DFT results

crystal & space group & expt. & functional & mean atomic volume [Å³ per atom] \\
\hline
B2 FeCo & Pm-3m & volume = 11.66 Å³/atom (diffraction) & BEEF-vdW & 12 \\
ZnAl$_{2}$As$_{2}$Te & Cmc2$_{1}$, #36 & - & r2SCAN & 25 \\
Ti$_{5}$N$_{4}$ & I4/m, #87 & - & r2SCAN & 10 \\
bismuth orthoborate & P2$_{1}$2$_{1}$2$_{1}$, #19 & BiBO3 (P21/c): volume = 13.07 Å³/atom (diffraction) & r2SCAN & 13 \\